Calculated properties

DFT-PBEsol predicts that Fe<sub>4</sub>Y<sub>3</sub>LaC<sub>4</sub> (I4mm, #107) has a mass per unit volume of 6.291 g cm⁻³, a mean nearest-neighbour (NN) spacing of 2.213 angstrom, a lattice constant a of 4.769 angstrom, a lattice constant c of 15.71 angstrom and a mean distance between the yttrium site and the 13 closest atoms of 3.001 angstrom.

DFT-r2SCAN gives NiMg<sub>2</sub> (C2/m, #12) a volume of 16.4 Å3/atom. In experiments on NiMg2 (P6222), the volume is 17.25 Å³/atom (diffraction).

PBEsol+D3(BJ)-ATM gives SnBaN<sub>2</sub> (I-42d, #122) a shear modulus (VRH average) of 32.92 GPa, a Young's modulus (Voigt–Reuss–Hill average) of 88.29 GPa, a c<sub>11</sub> of 210.4 GPa, a c<sub>12</sub> of 74.55 GPa, a c<sub>13</sub> of 66.56 GPa and a c<sub>33</sub> of 86.73 GPa.

DFT-r2SCAN predicts that CdSiF6 (R-3) (-2% biaxial strain in the (10-10) plane) has a ΔE vs. the undeformed cell of 2.259 meV per atom and an average in-plane stress (tensile positive) of -1.480 GPa.

DFT-PBEsol gives Zn<sub>2</sub>STe (P3m1, #156) (under uniaxial strain of +2% in the [11-20] direction) a ΔE vs. the undeformed cell of 2.091 meV per atom and a longitudinal stress in uniaxial tension (+) or compression (−) of 1.415 GPa.

DFT-r2SCAN predicts that Al<sub>2</sub>PtRu (P4/mmm, #123) has a mass per unit volume of 10.68 g cm⁻³, a mean nearest-neighbour (NN) spacing of 2.606 angstrom, a lattice constant a of 4.178 angstrom, a lattice constant c of 3.117 angstrom and a mean distance between the ruthenium site and the 12 closest atoms of 2.722 angstrom.

DFT-r2SCAN predicts that Heusler GaCo<sub>2</sub>Fe (under biaxial strain of +2.4% in the (001) plane) has a volume of 11.7 Å3/atom. As measured, unstrained GaCo2Fe (Fm-3m) has a volume of 11.80 Å³/atom (diffraction).

DFT-PBEsol gives hexagonal Li<sub>3</sub>P (at p = 9 GPa) a calculated band gap E<sub>g</sub> of 0.32 eV.

DFT-r2SCAN predicts that SnAlNb<sub>4</sub>C<sub>2</sub> (P-6m2, #187) has a calculated band gap E<sub>g</sub> of 0.00 eV.

DFT-r2SCAN gives Fe3CoMn2 (P4/mmm) (at 10 GPa) (remark: doubtful) a lowest ω<sub>opt</sub>(Γ) (< 0 if imaginary) of 104.6 cm-1.

r2SCAN+rVV10 gives Co2B (I4/mcm) a magnetic moment of 0.88 μ_B/atom. As measured, it has a saturation moment per atom of 0.507 μB (Al2Cu type, bulk magnetic measurements).

SCAN+rVV10 predicts that AlGe<sub>2</sub>Sb (I-42d, #122) (remark: doubtful: it includes the strain energy of another functional's geometry) has an E<sub>f</sub> of 0.04 eV atom⁻¹.

DFT-HSE06 gives SnLu<sub>2</sub>N (R-3m, #166) (remark: doubtful: it includes the strain energy of another functional's geometry) an E<sub>f</sub> of -1.21 eV atom⁻¹.

PET-MAD-S 1.6 (machine-learned potential) gives MgHg4S3Te2 (R3m) a volume of 29.3 Å3/atom.

r2SCAN+D3(BJ) gives NiS<sub>2</sub> (P-3m1, #164) a volume of 15.5 Å3/atom. Experiment gives NiS2 (Pa-3) a volume of 15.33 Å³/atom (diffraction).

rVV10 gives β-GaS (P63/mmc) (+2% uniaxial strain along [11-20]) a calculated minimum vertical band gap of 0.892 eV. In the lab, unstrained GaS (P63/mmc) shows a smallest direct gap of 2.92 eV (modulated reflectance at room temperature).

DFT-r2SCAN predicts that Pb<sub>5</sub>Sb<sub>2</sub>OTe (P4/mmm, #123) (remark: without LO-TO splitting) has an ω<sub>max</sub>(Γ) of 154 cm-1.

DFT-r2SCAN gives Na<sub>3</sub>Cs<sub>2</sub>H<sub>5</sub> (C2/m, #12) a volume of 20.6 Å3/atom.

DFT-PBEsol gives Sc<sub>2</sub>O<sub>2</sub>ClI (P4mm, #99) (remark: without LO-TO splitting) an ω<sub>max</sub>(Γ) of 581 cm-1.

DFT-r2SCAN predicts that Zn2Y2Cu2As3P (Cm) (+2% biaxial strain in the (001) plane) (remark: without LO-TO splitting) has an ω<sub>max</sub>(Γ) of 281 cm-1.

DFT-PBEsol gives SnGaNaS<sub>4</sub> (I-4, #82) an elastic Debye temperature θ<sub>D</sub> of 200.2 K.

r2SCAN+rVV10+SOC gives HfTi<sub>6</sub>SiC<sub>4</sub> (P-6m2, #187) a volume of 12.7 Å3/atom.

v2-sregTM predicts that Cr<sub>2</sub>TaSiC<sub>4</sub> (P3m1, #156) (at p = 4.5 GPa) has a magnetic moment of 0.41 μ_B/atom.

optB86b-vdW gives SnAlAuS<sub>4</sub> (I-4, #82) a volume of 23.2 Å3/atom.